We ran DFT-HSE06 on Y2HfS5 [Pbam] and found that its calculated smallest valence-to-conduction band separation at the same k-point is 1.17 eV and its calculated band gap including spin-orbit coupling is 1.16 eV.
We ran DFT-HSE06 on WVNaRb₄O₄F₈ [Pmm2, no. 25] and found that its calculated smallest valence-to-conduction band separation at the same k-point is 4.88 eV and its calculated band gap including spin-orbit coupling is 4.80 eV.
When 3R-NbS2 [R3m] is calculated with DFT-HSE06, the calculated smallest valence-to-conduction band separation at the same k-point is 0.70 eV.
We ran DFT-r2SCAN on KSbO3 [Fd-3m] and found that its calculated smallest valence-to-conduction band separation at the same k-point is 2.46 eV.
We ran DFT-HSE06 on Ga3AlO6 [Pna21] and found that its calculated smallest valence-to-conduction band separation at the same k-point is 4.78 eV. When Al0.5Ga1.5O3 (alloy, monoclinic beta, C2/m) is measured, the band gap is 5.15 eV (film, XPS energy loss onset).
When Ba₉Na₁₄K₄O₁₈ [P4mm, no. 99] is calculated with DFT-HSE06, the calculated smallest valence-to-conduction band separation at the same k-point is 3.06 eV.
When Ac₆RbP₅Te₂ [R3̄m, no. 166] is calculated with DFT-HSE06, the calculated smallest valence-to-conduction band separation at the same k-point is 0.87 eV, the D_calc is 6.46 g/cc and the energy relative to competing phases is 27 meV/atom.
When Ba₂CeO₈ [I4̄2m, no. 121] is calculated with DFT-HSE06, the calculated smallest valence-to-conduction band separation at the same k-point is 3.91 eV and the calculated band gap including spin-orbit coupling is 3.76 eV.
When plutonyl sulfate [P1̄, no. 2] is calculated with DFT-HSE06, the calculated smallest valence-to-conduction band separation at the same k-point is 3.48 eV.
When FeBiSr₂Sb₂O₁₂ [P312, no. 149] is calculated with DFT-HSE06, the calculated smallest valence-to-conduction band separation at the same k-point is 2.69 eV.
When Hg2ScIn3Sn2S12 [C2/m] is calculated with DFT-HSE06, the calculated smallest valence-to-conduction band separation at the same k-point is 1.93 eV.
We ran DFT-HSE06 on Sn2SeS [R3m] and found that its calculated smallest valence-to-conduction band separation at the same k-point is 0.27 eV and its calculated band gap including spin-orbit coupling is 0.14 eV.